When alpha-AlF3 in R-3c is calculated with r2SCAN, the cell volume per atom is 10.8 Å^3/atom. In experiments on AlF3 (R-3c), the volume is 10.92 Å³/atom (diffraction).